Simulation summary

calcite-type iron(III) borate, DFT+U geometry obtained with the r2SCAN functional by HISS -> theoretical E_g 4.72 eV
antifluorite Na2S (Fm-3m) by r2SCAN+D4 -> volume per atom 22.8 Å³/atom; vs expt.: volume 23.39 Å³/atom (diffraction)
KEuPSe4 (#11) by B3LYP -> Eu spin moment 6.93 μ_B
Ba5In4Te4S7 (#44) by r²SCAN -> volume per atom 32.6 Å³/atom; vs expt.: volume 31.43 Å³/atom (293 K, diffraction)
Na2W2O7 (disodium ditungstate) (#64) by r2SCAN+rVV10 -> ε(0) 8.5; vs expt.: static permittivity 8.1 (ceramic, microwave frequency)
Eu3Fe5O12 (EuIG) (#230) by r2SCAN+D3 -> formation energy from the elements -2.33 eV per atom
monoclinic digallium trisulfide (#9) by HSE06+D3 (remark: the highest of several in any direction) -> LO phonon frequency at Γ 446 cm⁻¹; vs expt.: Ga2S3 (γ, F-43m): zone-centre LO phonon 10.8 THz (298 K, infrared reflectivity)
chalcopyrite copper thiogallate, structure relaxed at the r²SCAN level by PBE0 -> theoretical E_g 2.81 eV; vs expt.: band gap 2.33 eV
NaYbP2S6 (#2) by PBE0 -> theoretical E_g 2.39 eV
β-Na2S2 (P63/mmc) by PBE+D3 -> unit cell dimension a 4.421 Å, c-axis lattice parameter 9.973 Å; vs expt.: a = 4.494, c = 10.228 Å (X-ray rotation and powder photographs)
diamond-cubic germanium (#227) by PBE+D3 -> longitudinal sound speed 4.94 km s⁻¹, transverse sound speed c_T 3.03 km s⁻¹, Debye temperature 347 K; vs expt.: longitudinal speed of sound 5400 m/s (low frequency), transverse speed of sound 3.2 km/s (cubic), Debye temperature 360 K (3-layer polytype, calorimetric, fitted where Cm = half of 3R)
Zr3Al (#221) by r2SCAN0 -> orientation-averaged shear modulus G 62.9 GPa, effective isotropic Young modulus Y 157 GPa, isotropic transverse contraction ratio 0.252, C11 170 GPa, C12 73.2 GPa, C13 73.2 GPa; vs expt.: Young's modulus 135 GPa (L1_2)